DFT results

orthorhombic CrTeI (Pmma) / r2SCAN+rVV10 / volume: 29.1 A^3/atom
tetragonal Li₂BaGeSe₄ (I-42m), spin polarisation off / DFT-PBE / formation energy from the elements: -1.17 eV/atom
monoclinic Tl₃Fe₂Br₂Cl₇ (C2/m) / r2SCAN+U+rVV10 / volumetric mass density: 5.28 g/cc
trigonal CsPb₂ScO₆ (P-31m) / r2SCAN+rVV10 / net magnetic moment μ: 0.00 μ_B/atom
hexagonal ZrRe₃B₄ (P6₃/m) / DFT-PBE / net magnetic moment μ: 0.00 μ_B/atom
AuCd (P2221) / DFT-r2SCAN / volumetric mass density: 13.00 g/cc / energy relative to the most stable decomposition products: 91 meV/atom / crystal binding energy relative to isolated atoms: 2.37 eV/atom / N(EF): 0.33 per eV per atom; vs measured: AuCd (trigonal, P31m): density = 14.02 g/cm³ (298 K, X-ray density, X-ray diffraction)
NaRh6Si4 (P-6m2) / DFT-r2SCAN / volume: 14.2 A^3/atom
monoclinic YNbN₂I₂ (P2₁/m) / r2SCAN+D4 / volumetric mass density: 5.09 g/cc
triclinic Li₂AuF₅ (P-1) / DD-r2SCANH with spin-orbit coupling / theoretical Eg: 6.41 eV
Na2PbS2 (Pbcn) / DFT-r2SCAN / net magnetic moment μ: 0.00 μ_B/atom
tetragonal BaMn₄SiP₂ (P4/mmm) / DFT-r2SCAN / volume: 19.6 A^3/atom
hexagonal LiMgB (P6₃/mmc) / DFT-r2SCAN / net magnetic moment μ: 0.00 μ_B/atom
cubic NiAsSe (P2₁3) / DFT-PBEsol / Allen–Dynes logarithmic average frequency: 18.5 meV / λ⟨ω²⟩: 118 meV²
monoclinic ordered Hf₀.₅Zr₀.₅As₂ (P2₁/m) / DFT-r2SCAN / volumetric mass density: 8.29 g/cc / energy relative to the most stable decomposition products: -1 meV/atom / crystal binding energy relative to isolated atoms: 4.82 eV/atom / N(EF): 0.11 per eV per atom
Cu2FeSiS4 (P-4m2) / DFT-r2SCAN / largest local moment: 3.36 μ_B / spontaneous magnetization: 0.00 T / absolute spin polarisation at the Fermi level: 0.0 % / energy gain of the FM state over the most stable alternative spin configuration: -251.8 meV per magnetic atom; vs measured: Cu2FeSiS4 (Pmn21): ordered moment = 2.9 μB (for Fe, give or take 0.1, at 2 K, by neutron diffraction, on a powder)
tetragonal RbRu₂GeAs (I4mm) / DFT-r2SCAN / theoretical Eg: 0.00 eV